NdOI (P4/nmm) was studied in HSEsol, where its largest spin moment on one atom equals 2.833 μB.

Zn$_{5}$MgO$_{6}$ (Cm) (-0.8% biaxial strain in the (001) plane) was studied in GGA-PBE, where its mean electron effective mass equals 0.18 m_e.

Within r2SCAN meta-GGA, HfZrO$_{4}$ (Pnc2) is found to have a volume of 12.4 Å³/atom.

Within MS2, Cd$_{2}$Cs$_{2}$Cl$_{3}$Br$_{3}$ (Pmm2) is found to have a mean electron effective mass of 0.22 m_e.

Within MACE-MPA-0 (machine-learned potential), Al3SbAs2 (P3m1) (-1.5% biaxial strain in the (0001) plane) (remark: without LO-TO splitting) is found to have a highest zone-center phonon frequency of 356 cm-1.

Zr$_{2}$ScLiO$_{6}$ (C2/m) was studied in MACE-MPA-0 (machine-learned potential), where its volume equals 15.5 Å³/atom.

Within MACE-MPA-0 (machine-learned potential), Cu$_{2}$TeSe (P$\bar{6}$m2) (-1% biaxial strain in the (0001) plane) (remark: doubtful: it relaxed to a cell whose proportions differ from the given one's by over 8%) is found to have a lowest optical phonon at the zone centre (negative if imaginary) of 74.40 cm⁻¹.

LiAgSbNi₃O₈ (R3m, No. 160) was studied in PET-OMat-S (machine-learned potential), where its bulk modulus equals 113 GPa.

ZrSnSiO$_{6}$ (P2) was studied in PBE0@PBE, where its calculated smallest direct gap equals 5.987 eV.

Within GGA-PBEsol, In$_{2}$LiNaSe$_{4}$ (C222$_{1}$) is found to have a volume of 29.3 Å³/atom.

Within DFT-LDA, SbGaAs$_{2}$ (P3m1) (remark: without LO-TO splitting) is found to have a highest zone-center phonon frequency of 276 cm-1.

Within GGA-PBEsol, delta-CsPbI3 (Pnma) is found to have a volume of 43.8 Å³/atom. In experiments on it, the volume is 44.51 Å³/atom (295 K, diffraction).

Within r2SCAN meta-GGA, cubic spinel Rh$_{2}$CuO$_{4}$ is found to have a net magnetic moment of 0.14 μB/atom.

GaN (+1% biaxial strain in the (0001) plane) was studied in GGA-PBE, where its static dielectric constant equals 11.2. As measured, unstrained GaN (hexagonal, P63mc) has a static permittivity of 9 (298 K).

Within GGA-PBE, NbTaC$_{2}$ (P$\bar{6}$m2) (P-6m2 order with 33% unlike pairs) is found to have a formation energy of -0.47 eV/atom.

Within WC, wurtzite AlSb is found to have a formation energy of -0.13 eV/atom. Experiment gives AlSb (cubic, F-43m) a formation enthalpy of -50.2 kJ/mol, or -0.26 eV/atom (298 K).

Ca2In (Pnma) (-2% biaxial strain in the (001) plane) was studied in GGA-PBEsol, where its longest distance from Ca to its first shell of neighbours equals 3.814 Å and its strain normal to the (001) plane equals 1.212 %.

Within GGA-PBEsol, Si$_{3}$C$_{2}$Ge (P3m1) (at 2 GPa) is found to have a volume of 12.8 Å³/atom.

BaSrZr2O6 (Amm2) was studied in r2SCAN meta-GGA, where its mean electron effective mass equals 0.52 m_e.

Within SevenNet-l3i5 (machine-learned potential), Sc$_{2}$Ba$_{2}$CAs$_{2}$ (P$\bar{6}$m2) is found to have a bulk modulus of 54 GPa.

SnTi$_{2}$Pb$_{3}$O$_{9}$ (Cm) (-0.75% biaxial strain in the (001) plane) was studied in MACE-MPA-0 (machine-learned potential), where its volume equals 14.6 Å³/atom.

Bi$_{2}$SnTe$_{4}$ (I$\bar{4}$m2) (-0.5% uniaxial strain along [001]) was studied in GGA-PBE, where its energy relative to the unstrained cell equals 0.268 meV/atom and its uniaxial stress, positive in tension equals -0.420 GPa.

CuNiCo (I4mm) was studied in SCAN, where its volume equals 10.7 Å³/atom.

Within r2SCAN meta-GGA, NiCo$_{2}$Ti (P4/mmm) (+0.8% biaxial strain in the (100) plane) (remark: doubtful) is found to have a density of states within about 0.2 eV of the Fermi level of 0.584 states/eV per atom, a mean Fermi velocity of 2.976 10⁵ m/s, a spin polarisation near the Fermi level of -86.50 % and a largest spin moment on one atom of 1.270 μB.

Within r2SCAN meta-GGA, TiZrO$_{4}$ (P$\bar{4}$m2) is found to have a calculated band gap of 2.74 eV. In the lab, TiZrO4 (alloy, Pbcn) shows a band gap of 3.65 eV (diffuse reflectance at room temperature).

Within PBEsol+D3, Cd$_{2}$CaAs$_{2}$ (P$\bar{3}$m1) (-1% biaxial strain in the (0001) plane) is found to have a volume of 22.6 Å³/atom. In experiments on unstrained Cd2CaAs2 (P-3m1), the volume is 23.99 Å³/atom (diffraction).

Within DFT-LDA, GaInSc$_{4}$N$_{6}$ (Pm) is found to have a calculated band gap of 0.97 eV.

Within RPBE, CdY$_{2}$Se$_{4}$ (Fd$\bar{3}$m) (at 2 GPa) is found to have a mean electron effective mass of 0.17 m_e.

TiHf$_{3}$O$_{8}$ (P$\bar{4}$3m) was studied in r2SCAN meta-GGA (remark: doubtful: two programs disagree under PBEsol), where its static dielectric constant equals 29.4.

A sheet of ZrSSe was studied in HSEsol (remark: doubtful), where its ionization energy equals 6.26 eV.

Within DFT-LDA, CdSbSnI (Pmmn) (at 1.5 GPa) is found to have a volume of 28.0 Å³/atom.

Within r2SCAN meta-GGA, KBiNb2O6 (Pmm2) (remark: doubtful: it includes the strain energy of another functional's geometry) is found to have a formation energy of -2.34 eV/atom.